crystal	space group	system	functional	remark	net magnetization [μ_B/atom]	lab value
ScVTe10	Amm2	sheet, 2 layers	PBE+D3(BJ)	-	0.07	-
MnTe2 (manganese ditelluride)	-	(001) thin film, thickness of about 8 Å, with substitution of the outermost Mn by Ti	PBE	-	0.33	-
BiBr2P2V	Pm	2D sheet, 1L	r²SCAN	-	0.05	-
Br2H4MnO2	C2/m	-	optB86b-vdW	not the ground state	0.56	-
EuLaO8P2	I-4m2	-	HSE06	-	0.50	-
MnSe2 (manganese diselenide)	Pa-3	(001) surface plane, thickness t = 5.8 Å	r²SCAN	not the ground state	1.04	-
NaO2Tm	I4_1/amd	-	PBE	-	0.50	-
Fe2NiSe3	P2_1/m	2D sheet, 1L	LDA	-	0.01	-
B2 MnPd	-	-	PBE	-	2.20	-
CdI2-type vanadium(IV) telluride	-	2D sheet, 1L	LDA	-	0.23	-
CrRu2Zr	P4/mmm	-	PBE	-	0.57	-
TaTi2NbO8	Pmmm	-	optB86b-vdW	-	0.10	-
L10 FeNi(110) surface	P4/mmm	thickness t = 5.2 Å	LDA	doubtful: the k-mesh, or the interpolation on it, may be too coarse	1.69	-
C2MnO6	P2_1/c	2D sheet, 2-layer slab	LDA+U	-	0.33	-
Br3CdClMn	-	2D sheet	PBE	-	0.83	-
Ag2Ru	Fm-3m	-	LDA	-	0.61	-
beta-iron monoboride(010) surface	Pnma	thickness t = 8.8 Å	r²SCAN	-	0.98	-
AlF9FeGa	P3m1	-	LDA+U	-	0.42	-
Ni3Pd(100) surface	Pmmn	thickness t = 6.2 Å	PBEsol	-	0.61	-
α-titanium(III) bromide	-	-	r²SCAN+rVV10	-	0.25	-
MnCuZn2	P4/mmm	-	PBEsol	-	0.68	-
D03 Co3Fe	-	-	PBEsol	-	1.94	-
FeCl2 (iron(II) chloride)	R-3m	2D sheet, 2-layer slab	rev-vdW-DF2	-	1.33	-
AgAl2Co	P4/mmm	-	PBE	-	0.14	-
CoLa2Ni7Zn2	P-6m2	-	PBE	-	0.15	-
TiRuO4	Cmmm	-	PBEsol+U	-	0.18	-
α-elemental iron(110) surface	-	thickness t = 8.0 Å	PBE	-	2.48	-
RuCoNi	P3m1	(11-20) surface, 6.4 Å film	PBEsol	doubtful	0.73	-
SbSe4V	P2/m	-	PBE+D3(BJ)	doubtful: the cell's symmetry or starting geometry may have kept it from a lower structure	0.09	-
hcp nickel	-	-	PBEsol	-	0.64	Ni (fcc, Fm-3m): saturation moment per atom 0.61 μB (298 K)
MnOF	Pnma	-	r²SCAN+rVV10	-	1.33	-
FeNi2	I4/mmm	-	r²SCAN	-	1.41	FeNi2 (alloy, Fm-3m): saturation moment per atom 1.444 μB (2 K, SQUID)